Simulation summary

rock-salt GaP (Fm-3m) / WC / volume: 16.8 Å³ per atom [observed: GaP (F-43m): volume 20.24 Å³/atom (diffraction)]
F3InV (Pm-3m) / r2SCAN+rVV10 / largest spin moment on one atom: 2.668 μB
Bi2Si3O9 (P63/m) / DD-RSH-CAM / theoretical smallest direct gap: 6.485 eV
CLiNO (R3m) / vdW-DF2 / lowest optical phonon at the zone centre (negative if imaginary): 94.86 cm⁻¹
ClO6SrTl (P312) / MN15-L / theoretical band gap: 1.77 eV
Pb3S4Sn (C2/c), -0.5% uniaxial strain along [001] / r²SCAN / energy relative to the unstrained cell: 0.148 meV/atom / uniaxial stress, positive in tension: -0.334 GPa
BHfIr6Zr (F-43m), +3% biaxial strain in the (001) plane, other dimensions held / AM05 / density of states within about 0.2 eV of the Fermi level: 0.436 states/eV per atom
zircon-type ScVO4 (I41/amd), -3.6% uniaxial strain along [001], other dimensions held / r²SCAN / median energy of the optical transitions: 7.036 eV / energy relative to the unstrained cell: 17.59 meV/atom / uniaxial stress, positive in tension: -13.40 GPa